compound, symmetry, case, lab value, theory, remark, result
monoclinic BiTeSe, C2/m, -, -, HSE06 with spin-orbit coupling, -, inversion energy by HSE06 (negative if inverted) -0.13 eV
rhombohedral Ca₃Ti₅O₁₂, R3̄c, -, -, r²SCAN+U, -, energy of formation -3.37 eV/atom
cubic Na₃GeTaSi₃O₁₂, Ia3̄, -, -, DFT-r2SCAN, -, shear modulus 87 GPa; Young's modulus 217 GPa
AgCd2AlTe4, I-42m, pair: Ag Cd, -, "a learned potential, in random cells that it relaxed and DFT didn't", -, "ordering energy by a learned potential, in cells that it relaxed and DFT didn't 19 meV per atom"
half-Heusler FeTiTe, -, -, -, DFT-r2SCAN, -, lattice thermal conductivity along a at 300 K by the Boltzmann equation in r2SCAN 24.16 W/(m K); lattice thermal conductivity along b at 300 K by the Boltzmann equation in r2SCAN 24.16 W/(m K); lattice thermal conductivity along c at 300 K by the Boltzmann equation in r2SCAN 24.16 W/(m K); free path beyond which half of the heat is carried at 300 K by the Boltzmann equation in r2SCAN 66.2 nm; mean lattice thermal conductivity with one isotope of each element at 300 K by the Boltzmann equation in r2SCAN 25.68 W/(m K); share of the heat-carrying phonons' scattering that is by four-phonon collisions at 300 K by the Boltzmann equation in r2SCAN 2.7 %
orthorhombic HfPd₅, Cmmm, -, -, DFT-r2SCAN, -, energy of formation -0.64 eV/atom
rhombohedral CaIn₁₀O₁₆, R3m, -, -, DFT-r2SCAN, -, electronic permittivity by r2SCAN 4.21
shortite Na₂Ca₂(CO₃)₃, -, -, "density 2.6 g/cm³ (shortite, printed as specific gravity)", r²SCAN+rVV10, -, density 2.69 g/cm³; energy above competing phases -10 meV/atom; cohesive energy 5.73 eV/atom
tetragonal CrGa₂, P4/mmm, -, -, DFT-r2SCAN, -, bulk modulus 73 GPa
ZnTiF6, R-3, -, -, DFT-HSE06, -, lattice thermal conductivity in its best direction at 300 K by the Boltzmann equation in HSE06 2.21 W/(m K)
trigonal Sc₃Hf₂N₄, P3̄m1, -, -, "r²SCAN, for the best-conducting or the mean polarisation", above a zero of ε1 at 0.43 eV that is too damped to count, energy of the lowest plasmon for the best-conducting or the mean polarisation 14.50 eV
monoclinic SrZnB₂O₅, C2, -, -, DFT-HSE06, -, theoretical band gap 5.47 eV
monoclinic WO₂F, C2/c, -, -, "harmonic phonons (r²SCAN+U, with PBEsol+U's Born charges)", -, "lowest optical phonon at Γ (negative if imaginary) by r2SCAN+U 21 cm⁻¹; highest phonon at Γ without the LO shift by r2SCAN+U 937 cm⁻¹; lowest phonon among the waves that double the cell (negative if imaginary) by r2SCAN+U 27 cm⁻¹; most imaginary phonon (negative, or 0 if there is none) by r2SCAN+U 0 cm⁻¹; top of the phonon spectrum by r2SCAN+U 938 cm⁻¹; mean phonon frequency by r2SCAN+U 350 cm⁻¹"
tetragonal ordered Cd₀.₅Zn₀.₅Te, I4̄2d, -, -, perturbation theory (r²SCAN), -, "electronic permittivity, as AMSET was given it 7.7"
triclinic Cu₂ZnSnTe₃Se, P1, -, -, DFT-HSE06, with a line 88% as strong at 167 cm⁻¹, frequency of the strongest infrared line in HSE06 194 cm⁻¹
kesterite Ag₂ZnGeS₄, I4̄, -, -, r²SCAN+rVV10, -, lattice thermal conductivity along a at 300 K by the Boltzmann equation in r2SCAN 0.74 W/(m K); lattice thermal conductivity along b at 300 K by the Boltzmann equation in r2SCAN 0.74 W/(m K); lattice thermal conductivity along c at 300 K by the Boltzmann equation in r2SCAN 0.57 W/(m K); free path beyond which half of the heat is carried at 300 K by the Boltzmann equation in r2SCAN 4.3 nm; mean lattice thermal conductivity with one isotope of each element at 300 K by the Boltzmann equation in r2SCAN 0.69 W/(m K); share of the heat-carrying phonons' scattering that is by four-phonon collisions at 300 K by the Boltzmann equation in r2SCAN 33.0 %
rhombohedral ScHfNb₂C₄, R3m, -, -, DFT-r2SCAN, -, energy of formation -0.78 eV/atom
Ca3Ni4Sn4, I-43m, -, -, DFT-r2SCAN, -, mean ε2 of the transitions between bands from 800 to 2500 nm 31.3; mean absorption of a small sphere in water from 700 to 1350 nm 5.3 μm² per μm³; mean absorption of a small sphere in water from 400 to 700 nm 17.3 μm² per μm³
(0001)-oriented A-lanthanum oxide surface, -, -, -, r²SCAN+rVV10, -, surface energy 0.98 J/m2
tetragonal Pd₄Se, P4̄2₁c, -, density 10.74 g/cm³ (pycnometry), DFT-r2SCAN, -, density 10.60 g/cm³; energy above competing phases -8 meV/atom; cohesive energy 3.96 eV/atom; states at Fermi level 0.45 per eV per atom
Cs6PbF8, R-3, -, -, PBE0, without LO-TO splitting, top optical phonon 301 cm-1
monoclinic Ba(N₃)Cl, P2₁/m, -, -, DFT-HSE06, -, theoretical least direct gap 5.54 eV
MgPt3O6, Cmmm, "temperature: 300, mass of: Mg, mass: 200.0", -, "Boltzmann equation in the hybrid HSE06, with Mg's mass set to 200", -, "share of the lattice thermal conductivity that is tunnelling between modes at 300 K by the Boltzmann equation in HSE06, with one element's mass changed 1.00 %; share of the heat-carrying phonons' scattering that is by four-phonon collisions at 300 K by the Boltzmann equation in HSE06, with one element's mass changed 12.0 %; free path beyond which half of the heat is carried at 300 K by the Boltzmann equation in HSE06, with one element's mass changed 32.4 nm; lattice thermal conductivity along a at 300 K by the Boltzmann equation in HSE06, with one element's mass changed 14.79 W/(m K); lattice thermal conductivity along b at 300 K by the Boltzmann equation in HSE06, with one element's mass changed 11.96 W/(m K); lattice thermal conductivity along c at 300 K by the Boltzmann equation in HSE06, with one element's mass changed 26.96 W/(m K)"
monoclinic Tl₂HfTe₃, P2₁/m, -, -, DFT-r2SCAN, -, volume 34.2 Å³/atom
tetragonal Cd₂SiS₄, I4̄, "temperature: 600, bands: hse06, carriers: holes, doping: 19", -, "derived from AMSET without the carriers' screening of phonons (r²SCAN's bands fitted to HSE06's, with spin-orbit coupling), and from the phonons' Boltzmann equation (r²SCAN+rVV10)", -, peak figure of merit with holes at 600 K for the lattice scaled from 300 K 0.112
MgZn2O3, Cmc21, -, -, r²SCAN's bands fitted to HSE06's (with spin-orbit coupling), -, "band gap of the bands used, in HSE06 with spin-orbit coupling 3.43 eV"
B2 ScZn, Pm3̄m, -, -, DFT-PBEsol, -, net moment 0.00 μB/atom
rhombohedral MgScTi(PO₄)₃, R3c, -, -, r²SCAN+U, -, share of the heat-carrying phonons' scattering that is by four-phonon collisions at 300 K by the Boltzmann equation in r2SCAN+U 20.2 %
monoclinic Ba₈Mn₈O₂₁, Pm, -, -, r²SCAN+U, -, lowest optical vibration at Γ 59 cm⁻¹
Sr2CuSb2O8, C2/m, -, -, Boltzmann equation in r²SCAN+U, without scattering by spins, ratio of the best direction's lattice thermal conductivity to the worst's at 300 K by the Boltzmann equation in r2SCAN+U 1.72; lattice thermal conductivity in its worst direction at 300 K by the Boltzmann equation in r2SCAN+U 5.91 W/(m K); mean lattice thermal conductivity in r2SCAN+U at 300 K 8.26 W/(m K)
GaSe, P-6m2, temperature: 300, "thermal conductivity 16.2 W/(m K) (single crystal, in the basal plane, 300 K, read from curves of Guseinov & Rasulov 1966)", HSE06+D3, -, lattice thermal conductivity in its best direction at 300 K by the Boltzmann equation in HSE06 24.02 W/(m K); mean lattice thermal conductivity with one isotope of each element at 300 K by the Boltzmann equation in HSE06 17.78 W/(m K); share of the heat-carrying phonons' scattering that is by four-phonon collisions at 300 K by the Boltzmann equation in HSE06 9.4 %; free path beyond which half of the heat is carried at 300 K by the Boltzmann equation in HSE06 126.6 nm; lattice thermal conductivity along a at 300 K by the Boltzmann equation in HSE06 24.02 W/(m K); lattice thermal conductivity along b at 300 K by the Boltzmann equation in HSE06 24.02 W/(m K)
monoclinic BaGaAlO₄, C2, -, -, "a calculation of effective masses (r²SCAN on HSE06's structure, without spin-orbit coupling)", -, holes' distance to the next band at their edge 0.27 eV